Calculated properties

Formula & Space group & System & Method & Remark & Result & experimental value \\
\hline
tetragonal FePt₅Zn₄ & No. 123 & - & PBEsol & - & lattice constant a 2.810 Å; lattice constant c 17.59 Å; density 15.46 g/cm³; mean distance to the nearest neighbour 2.649 Å & - \\
MoZrTi2O8 & P422 & at 1.5 GPa & rMS-RPBEl & - & largest spin moment on one atom 1.648 μB & - \\
cubic TiRu₂Si & No. 225 & ε_[110] = +1%, uniaxial & r2SCAN & doubtful: the gap is so narrow that the bands may be crossed or inverted & calculated band gap 0.1 eV & unstrained TiRu2Si (Fm-3m): band gap 0.24 eV (polycrystal) \\
Mg4CuGa & I422 & at 4 GPa & PET-MAD-S 1.6 (machine-learned potential) & - & volume 18 Å³/atom & - \\
tetragonal CrPt₄NiP & No. 123 & - & PET-OMat-S (machine-learned potential) & - & elastic constant C44 57.04 GPa; Poisson's ratio (Hill average) 0.337; longitudinal speed of sound in a polycrystal 4.322 km/s; transverse speed of sound in a polycrystal 2.143 km/s; elastic Debye temperature 293.1 K & - \\
triclinic C₁₂H₈N₂O₄ & No. 2 & - & r²SCAN+D3(BJ)-ATM & - & volume 9 Å³/atom & volume 9.78 Å³/atom (298 K, diffraction) \\
CuInCr4Se8 & F-43m & spins parallel & HSE06 & - & net magnetic moment 0.9 μB/atom & - \\
orthorhombic Bi₂TeO₆ & No. 64 & - & DD-r²SCANH & - & calculated band gap 3.2 eV & - \\